Simulation summary

formula; space group; theory; bulk modulus [GPa]; observed
copper platinum telluride CuPt2Te2; No. 166; r²SCAN; 117; -
CsKPtTe2Se; P-1; r2SCAN+rVV10; 18; -
BiAsO3; P-1; r²SCAN; 34; -
Ni3GeTe2; No. 194; PBEsol; 57; -
copper magnesium aluminum telluride CuMg3AlTe5; No. 156; r2SCAN+rVV10; 53; -
silver ruthenium oxide Ag8Ru8O27; No. 115; r2SCAN+U; 148; -
dry ice (CO2); -; r2SCAN+rVV10; 13; bulk modulus 8 GPa (from measured speeds of sound)
spinel Li2MgTi3O8; -; r²SCAN; 124; -
Pt6Sn5; C2/c; PBEsol; 154; -
SrPd9Hg2 intermetallic; No. 139; r²SCAN; 127; -
LaSb3O9; No. 11; r²SCAN; 141; -
Pt9Al intermetallic; No. 189; PBEsol; 273; -
Nb3Co2Au3 intermetallic; No. 10; r²SCAN; 170; -
rhodium germanide Rh3Ge2; No. 164; r²SCAN; 192; -
OsSeS; No. 198; r2SCAN+rVV10; 195; -
scandium cobalt germanide ScCo2Ge; No. 225; r²SCAN; 146; -